ordered HgS₀.₅Se₀.₅(112̄0) surface in P3m1, trigonal, t_film = 6.4 Å / PBE+D3 / calculated minimum direct band gap: 1.298 eV
stishovite (SiO2) in P42/mnm, (100) surface, 12.7 Å film / HSE06@PBE / calculated minimum direct band gap: 6.523 eV [lab value: bulk SiO2 (P42/mnm): optical gap 8.75 eV (single crystal, 290 K, optical absorption threshold)]
GaAl₂As₃(100) surface in I4̄m2, tetragonal, t_film = 6.0 Å / DFT-PBEsol / calculated minimum direct band gap: 0.612 eV
ordered In₀.₅Al₀.₅N in Pna2₁, orthorhombic / HSE06@PBE / calculated minimum direct band gap: 2.591 eV [lab value: In0.5Al0.5N (alloy, wurtzite, P63mc): optical gap 2.56 eV (film, sputtered on sapphire, degenerate n-type 10^20-10^21 cm-3, Burstein-Moss shifted)]
ordered GaAs₀.₅P₀.₅(010) surface in Cm, monoclinic, t_film = 11.7 Å / DFT (LDA) / calculated minimum direct band gap: 1.517 eV [lab value: GaAs0.5P0.5 (alloy, F-43m): smallest direct gap 2.04 eV (polycrystal, 1e+17 carriers per cm³, 300 K, electroreflectance)]
TaNbO₅ in P2₁/m, monoclinic / DFT-PBE / calculated minimum direct band gap: 2.917 eV
ordered Ge₀.₅Si₀.₅O₂(110) surface in C222₁, orthorhombic, t_film = 10.2 Å / DFT-PBE (remark: doubtful: a label or description may not fit the structure that was computed) / calculated minimum direct band gap: 3.931 eV
Mg₂Ge₃O₈, (100) surface slab, ~10 Å thick, indexed on the ordered crystal's axes, outermost Mg replaced by Zn / HSE06@PBE / calculated minimum direct band gap: 5.013 eV
ordered Si₀.₅Ge₀.₂₅Sn₀.₂₅ in R3m, rhombohedral / DFT-HSE06 / calculated minimum direct band gap: 0.505 eV
Mg₂ZnO₃(100) surface in P2₁/m, monoclinic, t_film = 5.1 Å / HSE06@PBE / calculated minimum direct band gap: 2.625 eV
InGaSe2 in P3m1, sheet, 2 layers / PBE+D3(BJ) / calculated minimum direct band gap: 1.089 eV
MoSSe in Cm, monoclinic, 2D slab, 3 ML / r²SCAN+rVV10 / calculated minimum direct band gap: 1.498 eV
wurtzite gallium monoarsenide(101̄0) surface, t_film = 10.4 Å / PBE+D3(BJ) / calculated minimum direct band gap: 1.004 eV [lab value: bulk GaAs (ZnS type, F-43m): band gap 1.35 eV (298 K)]
CdI2-type anhydrous magnesium chloride, 2D slab, 4 ML / DFT (LDA) / calculated minimum direct band gap: 5.307 eV [lab value: bulk MgCl2 (R-3m): band gap 9.2 eV]
ordered Sc₀.₈In₀.₂N(110) surface in I4/mmm, tetragonal, t_film = 9.1 Å / DFT-r2SCAN / calculated minimum direct band gap: 1.249 eV
Ge₃Si₃P₄As₂ in Cm, monoclinic, 2D slab, 2 ML / DFT (LDA) / calculated minimum direct band gap: 1.120 eV
matlockite-type BaFI(100) surface, t_film = 9.2 Å / DFT-PBE / calculated minimum direct band gap: 4.163 eV
2H-SnS2 in P-3m1, sheet, 1 layer / optB88-vdW / calculated minimum direct band gap: 1.753 eV [lab value: bulk SnS2 (CdI2 type (C6), P-3m1): smallest direct gap 2.88 eV (direct transition, optical absorption)]
Sr₂CN₂Cl₂ in C2/m, monoclinic / HSE06@PBE / calculated minimum direct band gap: 5.997 eV
α-germanium(II) selenide, 2D slab, 2 ML / HSE06@PBE / calculated minimum direct band gap: 1.470 eV [lab value: GeSe (Pnma): smallest direct gap 1.52 eV (nanostructure, 4 layers, diffuse reflectance)]
Ge₂SiC(112̄0) surface in R3m, rhombohedral, t_film = 3.5 Å / DFT-PBE / calculated minimum direct band gap: 0.986 eV
hexagonal caesium magnesium chloride / HSE06@PBE / calculated minimum direct band gap: 6.435 eV [lab value: band gap 8.5 eV]
ordered WS₁.₅Se₀.₅ in Cm, monoclinic / HSE06@PBE / calculated minimum direct band gap: 2.026 eV
orthorhombic CsPbBr3 in Pnma / DFT-HSE06 / calculated minimum direct band gap: 3.837 eV